Formula  Space group  Functional  Remark  Formation energy [eV per atom]  experiment
Pt₂Ni₂GeSi₃  Pm  r2SCAN meta-GGA  doubtful: it includes the strain energy of another functional's geometry  -0.51  -
CaPbZr₂O₆  P4/mmm  LAK  doubtful: it includes the strain energy of another functional's geometry  -3.12  -
rhombohedral perovskite LaCrO₃  -  DFT (PBE)  not the ground state  -2.79  LaCrO3 (Pnma): formation enthalpy = -1536 kJ/mol, or -3.184 eV/atom (298.15 K, from solid-state cell emf measured at 875-1175 K)
In₂AlP₂As  Cm  DFT (PBE)  doubtful: it includes the strain energy of another functional's geometry  -0.34  -
K₂AuGaI₆  P4/mmm  DFT (PBE)  -  -0.82  -
PtNi₂Cu  P-6m2  DFT (PBE)  -  0.04  -
RbScTi₂O₆  I-42m  DFT (PBE)  -  -2.97  -
Y3Sc4N7  C2/m  DFT (PBE)  -  -1.79  -
beta′-CuZn  -  DFT (PBE)  -  -0.13  formation enthalpy = -23.45 kJ/mol, or -0.1215 eV/atom (β′, 298 K)
WMoS₂Se₂  P3m1  PBE+D3(BJ)  -  -0.79  -
TiZr₃O₈  C222  DFT (PBE)  -  -3.30  -
Ru₄Pd  P-3m1  PET-OMat-S (machine-learned potential)  -  0.02  -
W3MoO12  P4  DFT (PBE)  doubtful: it includes the strain energy of another functional's geometry  -2.13  -
Ag₃Cu₃SnSb  Pmm2  PET-OMAD-S (machine-learned potential)  -  0.07  -
In₅AlP₃As₃  P3m1  PET-OMAD-S (machine-learned potential)  -  -0.23  -
GaHF₂  P4/mmm  SevenNet-0 (machine-learned potential)  -  -1.55  -
SiMoN₂  P3m1  DFT (PBE)  -  -0.60  -
TaNbCN  R3m  r2SCAN meta-GGA  doubtful: it includes the strain energy of another functional's geometry  -0.97  -
LuHf₂TaO₈  I-4  DFT (PBEsol)  -  -3.44  -
GePb2C2Sn  P3m1  DFT (PBEsol)  doubtful: it includes the strain energy of another functional's geometry  1.04  -
LaSi₆  P4/nbm  DFT (PBEsol)  -  -0.06  -
RePdAs  P-62m  MACE-MPA-0 (machine-learned potential)  doubtful: it relaxed to a cell whose proportions differ from the given one's by over 8%  0.28  -
Al₂AsSb  P-4m2  PBE+D4  -  -0.24  -
NbWSi₄  F222  DFT (PBEsol)  -  -0.47  -